compound & space group & theory & result & measured \\
\hline
Pd4AuIn3 & P4/mmm & r2SCAN+rVV10, from the Fermi surface & average Drude plasma frequency 6.65 eV & - \\
CuGe3Y2(110) slab & No. 69 & r2SCAN+rVV10 & work function Φ 3.97 eV & - \\
Ba4In6O13 & No. 45 & AMSET without the carriers' screening of phonons (r2SCAN's bands fitted to HSE06's, with spin-orbit coupling) & Fröhlich scattering fraction for holes in the impurity-free crystal at 900 K 97 %; ratio of the maximum p-type power factor along the best axis to the worst-axis power factor at the same carrier concentration (AMSET, 900 K) 825.1; AMSET best-axis power factor S²σ at optimal hole doping at 900 K 3.2 μW/(cm K²); AMSET electrical conductivity at 900 K for a hole concentration of 10¹⁹ cm⁻³ 5 S/cm; hole mobility at p = 10¹⁹ cm⁻³ and 900 K (AMSET) 3 cm²/Vs & - \\
As2BaO6 & No. 162 & a thermal average over PBEsol's bands (fitted to HSE06's) & electron conductivity effective mass (HSE06) 0.477 m0 & - \\
WMoO4 & Cmmm & r2SCAN+U & B0 234 GPa & - \\
Si2Se & Cmce & r2SCAN & formation enthalpy -0.08 eV atom⁻¹ & - \\
Co3Ta & No. 166 & r2SCAN & atomic volume 11.8 A^3/atom & volume 12.21 Å³/atom (diffraction) \\
Cd2STe & No. 115 & r2SCAN+rVV10 & energy of the next band above the CBM at the same k-point, relative to the CBM 2.42 eV; smallest energy separation to the next band among states near the valence band maximum 0.00 eV; mh* along the lightest direction 0.47 m0; largest principal effective mass of holes 0.92 m0; splitting between the spin-up and spin-down valence band maxima 0.00 eV; splitting between the top two valence bands at the VBM 0.00 eV & - \\